Calculated properties

Task: estimate the VASP (PBEsol with hybrid band edges) result for GaSb grown in a hydrogen ambient (10^−1 bar, 700 °C, anion share 0.7) with Mg at a doping level of 10^20.05 cm⁻³ and given a post-growth anneal at 400 °C.
Answer: log10 of the hole concentration in cm⁻³ 19.88, acceptor depth 0.0102 eV, log10 of the compensating charge concentration in cm⁻³ 19.12, solid solubility as log10(atoms/cm³) 19.48 and supersaturation (μ − μ_sat) 0.194 eV

Q: What does r2SCAN meta-GGA give for Rb2CF6 [P-421m]?
A: The magnetic moment is 0.00 μ_B/atom.

Q: What does GW (G0W0 from r²SCAN) give for HfOS [P213] (start: r²SCAN)?
A: The computed band gap is 4.33 eV.

Task: estimate the DFT code (PBEsol) result for C: diamond with 4 H added, in charge state −1, structure 424cf7.
Answer: ΔE vs. initial structure -3.76 eV

Q: What does r²SCAN+rVV10 give for FeOBr [Pmmn]?
A: The average volume per atom is 17.8 Å3/atom.

Q: What does learned potential, on a structure that it relaxed and DFT didn't give for the (110) face of AlGa2Ru2 [I4/mmm]?
A: The hydrogen adsorption energy predicted by a machine-learning interatomic potential on a structure optimised by the potential rather than by DFT is -0.62 eV, the MLIP adsorption energy of CH3 at the MLIP-relaxed geometry, without DFT relaxation is 0.29 eV and the adsorption energy difference (H minus CH3) from a machine-learning interatomic potential at its own optimized geometry without DFT reoptimization is -0.91 eV.

Task: estimate the a learned potential, on a structure that the potential relaxed and DFT didn't result for Mo6CuS8 [P1].
Answer: volume after relaxation with a machine-learning interatomic potential instead of DFT 17.74 Å3/atom, energy of formation ΔEf from a machine-learned interatomic potential at the geometry optimized with that potential rather than DFT -0.688 eV/atom and energy relative to competing phases from a machine-learning potential, on a geometry optimized with the potential but not with DFT 68 meV per atom

Task: estimate the HSE06 hybrid DFT result for ordered Mg0.5Cd2.5AsCl3 [P-3m1].
Answer: computed band gap 2.69 eV

Q: What does r2SCAN meta-GGA give for Pt6ThB2 [P6/mmm]?
A: The magnetic moment is 0.00 μ_B/atom.

Task: estimate the r²SCAN+rVV10 result for CdBaOSe [P63mc].
Answer: calculated density 5.73 g cm⁻³, formation energy with respect to competing phases -36 meV per atom and cohesive energy 4.17 eV/atom

Task: estimate the r2SCAN meta-GGA result for Ba2Sb [I4/mmm].
Answer: average volume per atom 43.8 Å3/atom

Q: What does HSE06 hybrid DFT give for CsK3Se4 [C2]?
A: The computed smallest direct gap is 2.65 eV.

Q: What does r2SCAN meta-GGA give for BaAgAs [P63/mmc]?
A: The calculated density is 6.36 g cm⁻³, the formation energy with respect to competing phases is -79 meV per atom and the cohesive energy is 3.54 eV/atom.

Task: estimate the HSE06 hybrid DFT result for CdBiO2Br [P21/m].
Answer: computed band gap 3.66 eV
Experimentally, CdBiO2Br (alloy, I4/mmm) has a band gap of 2.76 eV (nanostructure, diffuse reflectance).

Task: estimate the RPBE result for the (011) surface of LaTbNi2Si4 [Amm2] (remark: on the Tb side of (011), nearest to Si).
Answer: Ea(N2(g) dissociative adsorption, RPBE) 0.97 eV, dissociation barrier of adsorbed N2 (RPBE) 1.31 eV, ETS for N2 dissociation in RPBE 0.97 eV and RPBE energy of N2 fragments coadsorbed on neighboring sites -0.57 eV

Q: What does DFT (PBE) give for Cu2La4S3 [P-3m1]?
A: The average volume per atom is 24.2 Å3/atom.

Task: estimate the VASP (PBEsol) result for GaAs grown in a hydrogen ambient (10^−1 bar, 720 °C, anion share 0.75) with Zn at a doping level of 10^20.7 cm⁻³ and given a post-growth anneal at 550 °C.
Answer: log10 of the hole concentration in cm⁻³ 20.70 and acceptor depth 0.0212 eV

Task: estimate the r2SCAN meta-GGA result for CuRh3Nd2Ge4 [C222] (remark: 4f levels left out).
Answer: computed band gap 0.00 eV

Task: estimate the r²SCAN+rVV10 result for the (010) surface of BaCN2 [Pnnm].
Answer: γ_surf 0.44 J/m^2

Q: What does HSE06+D3 give for Pb2TlO2Br [Cmcm]?
A: The average volume per atom is 27.1 Å3/atom.

Task: estimate the HSE06 hybrid DFT result for threefold-coordinated oxygen vacancy adjacent to Sc in HfO2 at Δμ(O) = −2.8 eV (remark: Fermi level 2 eV below the conduction edge).
Answer: formation energy (E_form) 2.45 eV

Task: estimate the r2SCAN meta-GGA result for the (100) face of alpha-Dy2S3 (remark: 4f levels left out).
Answer: valence band maximum below the vacuum level 5.73 eV

Task: estimate the rev-vdW-DF2 result for BaCs2KrO2 [R-3m].
Answer: calculated density 4.68 g cm⁻³ and formation energy with respect to competing phases 8 meV per atom

Task: estimate the DFT (PBE) result for the (010) face of BePt [Cmcm].
Answer: vacuum work function 5.46 eV